formula  symmetry  case  lab value  theory  remark  result
ZrSeTe  P63mc  -  -  rVV10  -  shear modulus (Hill average) 13.68 GPa; Young's modulus (Hill average) 36.12 GPa; elastic constant C11 88.60 GPa; elastic constant C12 34.01 GPa; elastic constant C13 14.18 GPa; elastic constant C33 36.63 GPa
In4SeS3  P3m1  -  -  PET-OMat-S+D3(BJ) (machine-learned potential)  -  lowest optical phonon at the zone centre (negative if imaginary) 19.97 cm⁻¹
ZrTi3O8  P-4m2  +0.75% uniaxial strain along [110]  -  PBE+U  -  calculated band gap 2.56 eV
Sn5GeSi4  Imm2  -2% biaxial strain in the (001) plane  -  LDA  -  energy relative to the unstrained cell 7.514 meV/atom; mean in-plane stress, positive in tension -2.257 GPa
Fe3Co5  Pmm2  -  -  PBE  -  magnetic moment 2.10 μB per atom
WMoSe4  P-3m1  -  -  PBE+D3(BJ)  -  volume 19.8 Å³ per atom
CoPdSi2  P4/mmm  -  -  PBEsol  -  formation energy -0.39 eV per atom
MgHgZn6S8  P3m1  -  -  PET-MAD-S 1.6 (machine-learned potential)  -  elastic constant C44 21.93 GPa; Poisson's ratio (Hill average) 0.326; longitudinal speed of sound in a polycrystal 4.915 km/s; transverse speed of sound in a polycrystal 2.495 km/s; elastic Debye temperature 303.1 K
Cu  -  -  volume 11.83 Å³/atom (diffraction)  r2SCAN  -  volume 11.5 Å³ per atom
zinc-blende CdTe  F-43m  +3.6% uniaxial strain along [001]  unstrained CdTe (F-43m): volume 34.01 Å³/atom (diffraction)  Stillinger-Weber (force field)  -  volume 34.9 Å³ per atom
NiAl5  C2/m  -4.5% uniaxial strain along [100]  -  PBEsol  -  density of states within about 0.2 eV of the Fermi level 0.345 states/eV per atom
Mn3SeTe2  P-3m1  -  -  MACE-MPA-0 (machine-learned potential)  -  elastic constant C44 30.76 GPa
Ca2AsCl  P3m1  -  -  PBE+D3  -  bulk modulus 36 GPa
L10 NiFe  P4/mmm  +1% biaxial strain in the (001) plane  -  SevenNet-l3i5 (machine-learned potential)  without LO-TO splitting  highest zone-center phonon 240 cm⁻¹
WS2  P63/mmc  -3% biaxial strain in the (0001) plane  unstrained WS2 (2H, P63/mmc): band gap 1.35 eV  GW (G0W0@PBE)  -  calculated band gap 1.30 eV
LiIn  Fd-3m  -  a = 6.793 Å (NaTl type, 300 K), density 5.158 g/cm³ (single crystal, 293 K)  r2SCAN  -  lattice constant a 6.818 Å; density 5.103 g/cm³; mean distance to the nearest neighbour 2.952 Å; shortest distance from In to another atom 2.952 Å
In2AlGaMg2O8  Pm  +1% uniaxial strain along [001]  -  PBE  -  energy relative to the unstrained cell 0.574 meV/atom; uniaxial stress, positive in tension 1.714 GPa
cubic perovskite LaAlO3  -  +1.12% shear strain between [001] and [110]  unstrained LaAlO3 (R-3c): band gap 5.6 eV (single crystal, optical measurement)  PBEsol  -  calculated smallest direct gap 3.474 eV
Cu2Cr2PAs  P4mm  -  -  PET-OMat-S (machine-learned potential)  -  bulk modulus 111 GPa
MnN  P63mc  -1% biaxial strain in the (0001) plane  -  PBEsol  -  lattice constant a 2.884 Å; lattice constant c 5.228 Å; density 6.079 g/cm³; mean distance to the nearest neighbour 1.835 Å; shortest distance from Mn to its first shell of neighbours 1.835 Å; longest distance from Mn to its first shell of neighbours 1.838 Å
MgPtO2  R-3m  on the lattice of MgNiO2  -  PBEsol  -  calculated band gap 0.00 eV
PtZnO2  P4/nmm  -2.25% biaxial strain in the (001) plane  -  LDA  -  calculated band gap 0.94 eV
ZrSi5C6  P3m1  -  -  GFN1-xTB (tight binding)  -  hole mass (harmonic mean over directions) 1.250 m_e
Ni2GaSb  Pmn21  -1.2% uniaxial strain along [001]  -  PBEsol  -  density of states within about 0.2 eV of the Fermi level 0.310 states/eV per atom; energy relative to the unstrained cell 0.674 meV/atom; uniaxial stress, positive in tension -0.830 GPa
LiDyPd4  F-43m  -0.75% biaxial strain in the (001) plane  -  PET-OMat-S (machine-learned potential)  -  energy relative to the unstrained cell 0.712 meV/atom; mean in-plane stress, positive in tension -0.890 GPa
Ru3Co  R-3m  on the lattice of Ru3Rh  -  PBEsol  -  mean distance to the nearest neighbour 2.646 Å; mean distance from the Co site to its 12 nearest neighbours 2.652 Å
Sn2S3Se  Imm2  -2.4% uniaxial strain along [100]  -  GLLB-SC  doubtful  hole mass (harmonic mean over directions) 0.516 m_e
TiGeSiN4  Cm  -  -  PBEsol  -  mean distance from the Ti site to its 6 nearest neighbours 2.026 Å
cubic BaZrO3  Pm-3m  -  volume 14.73 Å³/atom (diffraction)  LDA  -  volume 14.4 Å³ per atom
Mg2ZnO3  P-6m2  -1.2% uniaxial strain along [1-100]  -  PBE  -  static dielectric constant 10.6
HfSnO4  Cmmm  -1% uniaxial strain along [001]  -  PET-OMat-S (machine-learned potential)  without LO-TO splitting  highest zone-center phonon 740 cm⁻¹
La2OSe2  -  sheet  -  HSE06  -  ionization energy 5.21 eV